DFT results

According to DFT (LDA), Ti2NbMn3 (No. 123) (under uniaxial strain of -2.25% in the [001] direction) has a calculated band gap of 0.00 eV. According to SevenNet-l3i5 (machine-learned potential), Ca2LuRuO6 (No. 123) (remark: without LO-TO splitting) has a highest zone-center phonon frequency of 757 cm⁻¹. According to DFT (LDA), TiVS2 (No. 149) has a density of states within about 0.4 eV of the Fermi level of 0.757 states/eV per atom. At the HSE06@PBE level, WSSe (No. 6) (under uniaxial strain of +0.75% in the [001] direction) shows a calculated band gap of 1.44 eV. When WSSe (P3m1) is measured, the optical gap is 1.84 eV (film, 1 layer, photoluminescence band centre). According to DFT (r2SCAN), HgAsP (No. 24) has a density of states within about 0.2 eV of the Fermi level of 0.088 states/eV per atom. At the rVV10 level, C8H6N2S6 (No. 14) (at a pressure of 1.5 GPa) shows a volume of 12.3 Å³ per atom. Measurements on C8H6N2S6 (P21/c) at ambient pressure find a volume of 13.60 Å³/atom (150 K, diffraction). According to MACE-MPA-0 (machine-learned potential), CaAl2Bi2 (No. 194) has an elastic constant C44 of 20.16 GPa, a Poisson's ratio (Hill average) of 0.290, a longitudinal speed of sound in a polycrystal of 3.412 km/s, a transverse speed of sound in a polycrystal of 1.854 km/s and an elastic Debye temperature of 196.4 K. At the rVV10 level, GeS2 (No. 137) (at a pressure of 2 GPa) shows a volume of 21.5 Å³ per atom. In experiments on GeS2 (I-42d) at ambient pressure, the volume is 22.88 Å³/atom (diffraction). According to DFT-PBEsol, Nb4Al (Fmmm) has a density of states within about 0.2 eV of the Fermi level of 0.970 states/eV per atom. According to PET-OMAD-S (machine-learned potential), Nb3Au2 (No. 139) ((001) plane strained biaxially by +1%) has an energy relative to the unstrained cell of 2.839 meV/atom and a mean in-plane stress, positive in tension of 2.607 GPa. At the hybrid DFT (HSE06) level, hexagonal close-packed Ru (under +3.38% shear between [1-100] and [0001]) shows a density of states within about 0.2 eV of the Fermi level of 0.606 states/eV per atom and a mean Fermi velocity of 8.944 10⁵ m/s. At the mTASK level, CsCl-type CoFe shows a net magnetic moment of 2.46 μB per atom. Experimentally, CoFe (Pm-3m) has a saturation moment per atom of 2.5 μB (0 K). At the DFT (r2SCAN) level, NbRh2 (No. 194) (same cell size and shape as NbCo2) shows a mean distance to the nearest neighbour of 2.507 Å and a mean distance from the Rh site to its 6 nearest neighbours of 2.409 Å. At the DFT-PBEsol level, Ga2S3 (No. 109) (under uniaxial strain of +2% in the [001] direction) shows a calculated band gap of 2.37 eV. Experimentally, unstrained Ga2S3 (Cc) has a band gap of 3.2 eV. At the LAK level, CdInGaGeN4 (No. 82) shows a mean electron effective mass of 0.14 electron masses. At the PET-OMAD-S+D3(BJ) (machine-learned potential) level, C4HN5 (No. 14) (under uniaxial strain of +1.5% in the [100] direction) shows a volume of 12.1 Å³ per atom. In the lab, unstrained C4HN5 (P21/c) shows a volume of 12.72 Å³/atom (200 K, diffraction). According to DFT (r2SCAN), Zr8NiPdGa2 (No. 89) has a volume of 19.9 Å³ per atom. According to DFT-PBEsol, CaSnS3 (No. 63) has a volume of 21.1 Å³ per atom. At the SevenNet-0 (machine-learned potential) level, Pb4Sn3Te7 (No. 160) shows a shear modulus (Hill average) of 21.82 GPa, a Young's modulus (Hill average) of 55.21 GPa, an elastic constant C11 of 67.31 GPa, an elastic constant C12 of 19.50 GPa, an elastic constant C13 of 30.99 GPa and an elastic constant C33 of 55.52 GPa. At the DFT (r2SCAN) level, SrGeF (No. 166) shows a volume of 20.9 Å³ per atom. According to HISS, ReOF4 (No. 15) has a largest spin moment on one atom of 0.477 μB. At the DFT (r2SCAN) level, TlTaF6 (No. 166) shows a hole mass (harmonic mean over directions) of 1.476 m_e and a median energy of the optical transitions of 8.798 eV. At the PET-OMat-S (machine-learned potential) level, NaLiCoS2 (No. 8) shows a formation energy of -0.81 eV per atom. At the PET-OMat-S (machine-learned potential) level, MnIrCoPb (No. 216) shows a volume of 15.7 Å³ per atom.